Crystal & Space group & Case & Method & Cell volume per atom [Å³/atom] & measured \\
\hline
rhombohedral Bi2Te3 & R-3m & +3% uniaxial strain along [11-20] & HSE06+D3(BJ) & 32.7 & unstrained Bi2Te3 (R-3m): volume 33.95 Å³/atom (diffraction) \\
Au2HgSiSe4 & I-42m & - & r2SCAN+D3(BJ) & 25.3 & - \\
orthorhombic TaW3 & Immm, No. 71 & (001)-plane biaxial strain: +1% & r2SCAN+SOC & 16.5 & - \\
trigonal GeSi6C & P3m1, No. 156 & - & PBEsol & 17.7 & - \\
cubic Mo6RhAl & Pm-3, No. 200 & - & r2SCAN+SOC & 15.2 & - \\
cubic ordered RbCl0.25Br0.75 & Pm-3m, No. 221 & uniaxial [110] strain of +2.4% & BEEF-vdW & 43.5 & - \\
monoclinic CsMg2Cl5 & C2, No. 5 & - & PBEsol & 31.8 & - \\
orthorhombic V9Ti2Re & Cmmm, No. 65 & - & r2SCAN & 13.9 & - \\
trigonal PdNi2InSb & P3m1, No. 156 & P = 10 GPa & HSE06 & 15.3 & - \\
tetragonal Sc3Cu2Al & P4/mmm, No. 123 & - & r2SCAN-L & 17.8 & - \\
CuPN2 & I-42d & - & r2SCAN & 9.5 & - \\
Heusler TiCu2Al & - & uniaxial [110] strain of -1.5% & HSE06 & 13.5 & unstrained TiCu2Al (Fm-3m): volume 13.66 Å³/atom (diffraction) \\
orthorhombic ordered SrSi1.5Ge0.5 & Pmm2, No. 25 & - & HSE06 & 24.7 & - \\
cubic Li3Sb & Fm-3m, No. 225 & - & SevenNet-0 (machine-learned potential) & 17.5 & volume 17.75 Å³/atom (diffraction) \\
CaMg5P4 & P-3m1 & +2.4% biaxial strain in the (0001) plane & vdW-DF3-opt2 & 21.0 & - \\
hexagonal YZn5 & P6/mmm, No. 191 & - & PBEsol & 16.2 & volume 17.00 Å³/atom (diffraction) \\